{"compound": "Al₄NPAs₂", "space_group": "I-4", "method": "GFN1-xTB (tight binding)", "Voigt–Reuss–Hill shear modulus [GPa]": 35.12, "E_VRH [GPa]": 91.01, "C11 [GPa]": 108.7, "C12 [GPa]": 58.14, "C13 [GPa]": 59.35, "C33 [GPa]": 97.85}
{"compound": "Mo₂Ti₃N₅", "space_group": "I4/mmm", "method": "MACE-MPA-0 (machine-learned potential)", "Voigt–Reuss–Hill shear modulus [GPa]": 96.40, "E_VRH [GPa]": 260.8, "C11 [GPa]": 471.8, "C12 [GPa]": 321.5, "C13 [GPa]": 170.4, "C33 [GPa]": 424.5}
{"compound": "Pb₂SnS₃", "space_group": "P-3m1", "method": "PET-OMat-S (machine-learned potential)", "Voigt–Reuss–Hill shear modulus [GPa]": 26.56, "E_VRH [GPa]": 68.46, "C11 [GPa]": 88.18, "C12 [GPa]": 30.70, "C13 [GPa]": 43.47, "C33 [GPa]": 74.35}
{"compound": "Ti₃YN", "space_group": "Pm-3m", "method": "SevenNet-l3i5 (machine-learned potential)", "Voigt–Reuss–Hill shear modulus [GPa]": 21.21, "E_VRH [GPa]": 59.17, "C11 [GPa]": 123.8, "C12 [GPa]": 78.86, "C44 [GPa]": 20.41, "νH": 0.395}
{"compound": "MgSeO4", "space_group": "Cmcm", "system": "on the lattice of MnSeO4", "method": "PBEsol", "Voigt–Reuss–Hill shear modulus [GPa]": 34.96, "E_VRH [GPa]": 82.98, "νH": 0.187, "longitudinal wave speed cL in a polycrystal [km/s]": 5.052, "isotropic aggregate VS [km/s]": 3.135}
{"compound": "CoAl₅", "space_group": "R-3c", "method": "EAM (force field)", "Voigt–Reuss–Hill shear modulus [GPa]": 37.17, "E_VRH [GPa]": 98.15, "C11 [GPa]": 156.8, "C12 [GPa]": 74.39, "C13 [GPa]": 58.51, "C33 [GPa]": 129.7}
{"compound": "cinnabar-type mercury(II) selenide", "method": "PET-OMAD-S+D3(BJ) (machine-learned potential)", "Voigt–Reuss–Hill shear modulus [GPa]": 17.94, "E_VRH [GPa]": 47.11, "C11 [GPa]": 60.61, "C12 [GPa]": 22.18, "C13 [GPa]": 37.43, "C33 [GPa]": 71.40, "expt.": "HgSe (F-43m): shear modulus 14.8 GPa (isotropic average of measured elastic constants)"}
{"compound": "Ti₄NbN₅", "space_group": "C2/m", "method": "PET-OMAD-S (machine-learned potential)", "Voigt–Reuss–Hill shear modulus [GPa]": 150.7, "E_VRH [GPa]": 381.4, "νH": 0.266, "longitudinal wave speed cL in a polycrystal [km/s]": 8.744, "isotropic aggregate VS [km/s]": 4.940, "Debye temperature from elastic constants [K]": 771.5}
{"compound": "WZ aluminium arsenide", "method": "PBEsol", "Voigt–Reuss–Hill shear modulus [GPa]": 38.20, "E_VRH [GPa]": 97.43, "C11 [GPa]": 128.6, "C12 [GPa]": 50.43, "C13 [GPa]": 36.36, "expt.": "AlAs (F-43m): shear modulus 44 GPa, Young's modulus 116 GPa"}
{"compound": "B3 beryllium telluride", "method": "PET-OMAD-S (machine-learned potential)", "Voigt–Reuss–Hill shear modulus [GPa]": 38.35, "E_VRH [GPa]": 94.35, "ΔE relative to the WZ phase [meV per atom]": -4.95}
{"compound": "CdSiN₂", "space_group": "R3m", "method": "PBE+D3(BJ)", "Voigt–Reuss–Hill shear modulus [GPa]": 60.57, "E_VRH [GPa]": 159.7, "C11 [GPa]": 217.0, "C12 [GPa]": 94.16, "C13 [GPa]": 90.45, "C33 [GPa]": 362.7}
{"compound": "Y₂Ga₂AlN₅", "space_group": "I-4m2", "method": "PET-OMAD-S (machine-learned potential)", "Voigt–Reuss–Hill shear modulus [GPa]": 37.67, "E_VRH [GPa]": 104.1, "C11 [GPa]": 267.1, "C12 [GPa]": 69.41, "C13 [GPa]": 119.8, "C33 [GPa]": 181.8}
{"compound": "MnZnO₂", "space_group": "P3m1", "method": "SevenNet-l3i5 (machine-learned potential)", "Voigt–Reuss–Hill shear modulus [GPa]": 24.26, "E_VRH [GPa]": 67.09, "C11 [GPa]": 123.1, "C12 [GPa]": 78.29, "C13 [GPa]": 76.36, "C33 [GPa]": 155.3}
{"compound": "HfNbTi₂O₈", "space_group": "Pmmm", "method": "MACE-MPA-0 (machine-learned potential)", "Voigt–Reuss–Hill shear modulus [GPa]": 82.68, "E_VRH [GPa]": 218.4}
{"compound": "Ni₄Hg₃Sn₃", "space_group": "P2/m", "method": "PET-OMat-S (machine-learned potential)", "Voigt–Reuss–Hill shear modulus [GPa]": 32.78, "E_VRH [GPa]": 88.07, "νH": 0.343, "longitudinal wave speed cL in a polycrystal [km/s]": 3.563, "isotropic aggregate VS [km/s]": 1.740, "Debye temperature from elastic constants [K]": 220.9}
{"compound": "ordered Ta₀.₈Nb₀.₂N", "space_group": "P-6m2", "method": "PET-MAD-S 1.6 (machine-learned potential)", "Voigt–Reuss–Hill shear modulus [GPa]": 221.1, "E_VRH [GPa]": 520.5, "C11 [GPa]": 547.6, "C12 [GPa]": 139.9, "C13 [GPa]": 85.86, "C33 [GPa]": 707.8}
{"compound": "CsKTe", "space_group": "F-43m", "system": "on the lattice of CsKSe", "method": "LDA", "Voigt–Reuss–Hill shear modulus [GPa]": 1.10, "E_VRH [GPa]": 3.26, "C11 [GPa]": 34.52, "C12 [GPa]": 27.85, "C44 [GPa]": 0.40}
{"compound": "HgCdSTe", "space_group": "P-4m2", "method": "PBE", "Voigt–Reuss–Hill shear modulus [GPa]": 13.31, "E_VRH [GPa]": 36.08, "C11 [GPa]": 66.40, "C12 [GPa]": 23.34, "C13 [GPa]": 35.68, "C33 [GPa]": 52.05}
{"compound": "lithium selenogallate", "space_group": "R3m", "method": "PET-OMAD-S (machine-learned potential)", "Voigt–Reuss–Hill shear modulus [GPa]": 15.30, "E_VRH [GPa]": 40.15, "νH": 0.312, "longitudinal wave speed cL in a polycrystal [km/s]": 3.631, "isotropic aggregate VS [km/s]": 1.896, "Debye temperature from elastic constants [K]": 222.4}
{"compound": "Cs₂GeI₆", "space_group": "Fm-3m", "system": "on the lattice of Cs2SnI6", "method": "MACE-MPA-0+D3(BJ) (machine-learned potential)", "Voigt–Reuss–Hill shear modulus [GPa]": 3.31, "E_VRH [GPa]": 8.94, "C11 [GPa]": 12.69, "C12 [GPa]": 8.49, "C44 [GPa]": 4.50, "νH": 0.349}
{"compound": "ordered AlSb₀.₅P₀.₅", "space_group": "R3m", "method": "MACE-MPA-0+D3(BJ) (machine-learned potential)", "Voigt–Reuss–Hill shear modulus [GPa]": 29.83, "E_VRH [GPa]": 79.18, "C11 [GPa]": 121.1, "C12 [GPa]": 53.91, "C13 [GPa]": 49.94, "C33 [GPa]": 138.2}
{"compound": "beta-trisilicon tetranitride", "method": "CHGNet 0.3.0 (machine-learned potential)", "Voigt–Reuss–Hill shear modulus [GPa]": 92.55, "E_VRH [GPa]": 239.2, "C11 [GPa]": 315.2, "C12 [GPa]": 142.8, "C13 [GPa]": 107.6, "C33 [GPa]": 382.5, "expt.": "shear modulus 123 GPa (β), Young's modulus 304 GPa (β, ceramic, sintered), C11 438 GPa (β, gas-pressure sintered polycrystal, single-crystal constants derived from X-ray elastic constants via Kröner model, X-ray diffraction), C12 195 GPa (β, single crystal), C13 120 GPa (β), C33 574 GPa (β, single crystal)"}
{"compound": "cubic lanthanum aluminum oxide", "system": "on the lattice of YAlO3", "method": "PBE", "Voigt–Reuss–Hill shear modulus [GPa]": 163.8, "E_VRH [GPa]": 407.7, "C11 [GPa]": 453.2, "C12 [GPa]": 172.3, "C44 [GPa]": 181.5}
{"compound": "YHf₂Nb", "space_group": "Pmm2", "method": "PET-OMAD-S (machine-learned potential)", "Voigt–Reuss–Hill shear modulus [GPa]": 13.18, "E_VRH [GPa]": 37.62, "νH": 0.427, "longitudinal wave speed cL in a polycrystal [km/s]": 3.207, "isotropic aggregate VS [km/s]": 1.146, "Debye temperature from elastic constants [K]": 137.8}
{"compound": "antiperovskite Ca₃PbO", "space_group": "Pm-3m", "method": "MACE-MPA-0 (machine-learned potential)", "Voigt–Reuss–Hill shear modulus [GPa]": 40.09, "E_VRH [GPa]": 96.24, "C11 [GPa]": 94.77, "C12 [GPa]": 32.85, "C44 [GPa]": 47.67, "νH": 0.200}
{"compound": "SnHgSe2", "space_group": "Cm", "method": "PBE+D3(BJ)", "Voigt–Reuss–Hill shear modulus [GPa]": 15.17, "E_VRH [GPa]": 38.93, "νH": 0.283}
{"compound": "zinc-blende tantalum(IV) carbide", "method": "PET-OMat-S (machine-learned potential)", "Voigt–Reuss–Hill shear modulus [GPa]": 57.88, "E_VRH [GPa]": 159.6, "C11 [GPa]": 281.2, "C12 [GPa]": 188.8, "C44 [GPa]": 67.32, "νH": 0.379, "expt.": "TaC (B1, Fm-3m): shear modulus 220 GPa (300 K); TaC (Fm-3m): Young's modulus 579 GPa; TaC (face centered cubic, Fm-3m): Poisson's ratio 0.24"}
{"compound": "NbZrTi₂O₈", "space_group": "I-4m2", "method": "SevenNet-0 (machine-learned potential)", "Voigt–Reuss–Hill shear modulus [GPa]": 31.41, "E_VRH [GPa]": 88.83, "C11 [GPa]": 244.7, "C12 [GPa]": 148.4, "C13 [GPa]": 119.3, "C33 [GPa]": 288.0}
{"compound": "Cs₃KAg₂Sb₂", "space_group": "Pm", "method": "PBE", "Voigt–Reuss–Hill shear modulus [GPa]": 5.47, "E_VRH [GPa]": 14.49, "νH": 0.325, "longitudinal wave speed cL in a polycrystal [km/s]": 2.178, "isotropic aggregate VS [km/s]": 1.109}
{"compound": "Lu₂Pb₂O₇", "space_group": "C2/m", "method": "SevenNet-l3i5 (machine-learned potential)", "Voigt–Reuss–Hill shear modulus [GPa]": 19.38, "E_VRH [GPa]": 54.08, "νH": 0.396, "longitudinal wave speed cL in a polycrystal [km/s]": 3.795, "isotropic aggregate VS [km/s]": 1.578, "Debye temperature from elastic constants [K]": 206.7}
{"compound": "YMn₃V₃Ge₆", "space_group": "P6mm", "method": "PET-OMat-S (machine-learned potential)", "Voigt–Reuss–Hill shear modulus [GPa]": 97.75, "E_VRH [GPa]": 236.5, "C11 [GPa]": 253.2, "C12 [GPa]": 61.47, "C13 [GPa]": 70.12, "C33 [GPa]": 320.8}
{"compound": "Zr₂FeAu₃", "space_group": "R-3m", "method": "EAM (force field)", "Voigt–Reuss–Hill shear modulus [GPa]": 41.53, "E_VRH [GPa]": 115.2, "C11 [GPa]": 250.6, "C12 [GPa]": 154.4, "C13 [GPa]": 135.9, "C33 [GPa]": 201.7}